Computed values

With PBEsol, we obtain for HfZr3Si4 (space group Pm, monoclinic) (remark: doubtful: it includes the strain energy of another functional's geometry) a formation energy per atom of -1.0 eV/atom.
Calculations on HfZr2O6 (space group P-3m1) with r²SCAN (remark: doubtful: it includes the strain energy of another functional's geometry) yield a formation energy per atom of -3.8 eV/atom.
With r²SCAN, we obtain for Ba2LaRuO6 (space group C2/m) a formation energy per atom of -2.7 eV/atom.
Calculations on Sr2AlFeO6 (space group P4/mmm, tetragonal) with PBEsol yield a formation energy per atom of -2.4 eV/atom.
Calculations on Na2CuSbO4 (space group P-6m2) with revPBE yield a formation energy per atom of -0.9 eV/atom.
Calculations on ZrSi5C6 (space group P3m1) with PET-OMat-S (machine-learned potential) yield a formation energy per atom of -0.1 eV/atom.
With r²SCAN, we obtain for V2SiGe3 (space group Amm2, orthorhombic) (remark: doubtful: it includes the strain energy of another functional's geometry) a formation energy per atom of -0.1 eV/atom.
With MACE-MPA-0 (machine-learned potential), we obtain for Ni9Ga3C (space group P4/mmm, tetragonal) a formation energy per atom of -0.2 eV/atom.
Calculations on LiCo2BiO4 (space group P4/nmm, tetragonal) with PBE+U yield a formation energy per atom of -1.5 eV/atom.
With LAK, we obtain for Ag2Nb8O21 (space group C2/m) (remark: doubtful: it includes the strain energy of another functional's geometry) a formation energy per atom of -2.7 eV/atom.
Calculations on Pb2HfTiO6 (space group P4/mmm, tetragonal) with revPBE yield a formation energy per atom of -2.4 eV/atom.
Calculations on FeCoB2 (space group Amm2, orthorhombic) with PBE yield a formation energy per atom of -0.4 eV/atom.
Calculations on TiSiO4 (space group Cmmm, orthorhombic) with PBE yield a formation energy per atom of -2.8 eV/atom.
With r²SCAN, we obtain for Ta2VC3 (space group P-3m1, trigonal) a formation energy per atom of -0.7 eV/atom.
Calculations on EuMnSiO4 (space group P2_12_12_1, orthorhombic) with PBE+U yield a formation energy per atom of -3.0 eV/atom.
With PET-MAD-S 1.6+D3(BJ) (machine-learned potential), we obtain for In2PAs (space group P3m1) (P3m1 order with 17% unlike pairs) a formation energy per atom of -0.4 eV/atom.
With LDA, we obtain for AuMn2TiO4 (space group Pmmm, orthorhombic) a formation energy per atom of -1.5 eV/atom.
Calculations on FeIr3Ni3Ge (space group P4mm, tetragonal) with r²SCAN (remark: not the ground state; doubtful: it includes the strain energy of another functional's geometry) yield a formation energy per atom of -0.1 eV/atom.
With PET-OMAD-S+D3(BJ) (machine-learned potential), we obtain for B3 BeS a formation energy per atom of -1.2 eV/atom. When BeS (F-43m) is measured, the formation enthalpy is -233 kJ/mol (298 K, thermochemical tables).
With RPBE, we obtain for VFePt3Ni3 (space group P-4m2, tetragonal) (remark: doubtful: it includes the strain energy of another functional's geometry) a formation energy per atom of -0.3 eV/atom.
With PBEsol, we obtain for YSc2N3 (space group P-3m1, trigonal) a formation energy per atom of -2.2 eV/atom.
Calculations on LuLaPCl (space group R3m) with SevenNet-0 (machine-learned potential) yield a formation energy per atom of -1.7 eV/atom.
Calculations on Sn2PI (space group Pmc2_1, orthorhombic) with LDA (remark: doubtful: it includes the strain energy of another functional's geometry) yield a formation energy per atom of -0.1 eV/atom.
Calculations on Sn2S2SeTe (space group P3m1, trigonal) with PBE+D3(BJ) yield a formation energy per atom of -0.2 eV/atom.
Calculations on CaCuSe2 (space group P4/mmm, tetragonal) with PBE yield a formation energy per atom of -0.9 eV/atom.
With LDA, we obtain for TiCrSe3 (space group R3c) (remark: doubtful: it includes the strain energy of another functional's geometry) a formation energy per atom of -0.7 eV/atom.
With PBE, we obtain for NbPbSi2Ge4 (space group Pm, monoclinic) a formation energy per atom of 0.2 eV/atom.
With PBE, we obtain for PtCoSi4 (space group R-3m) a formation energy per atom of -0.5 eV/atom.
With PBEsol, we obtain for ScTaO4 (space group I4_1md, tetragonal) a formation energy per atom of -3.3 eV/atom.
With PW91, we obtain for In3As2Sb (space group I-4m2) a formation energy per atom of -0.2 eV/atom.
With r²SCAN, we obtain for cubic LaAlO3 (remark: doubtful: it includes the strain energy of another functional's geometry) a formation energy per atom of -3.7 eV/atom. In experiments on La2Al2O6 (R-3c), the formation enthalpy is -3588 kJ/mol, or -3.7185 eV/atom (298 K).
With PBEsol, we obtain for In3BN4 (space group Pm, monoclinic) a formation energy per atom of 0.0 eV/atom.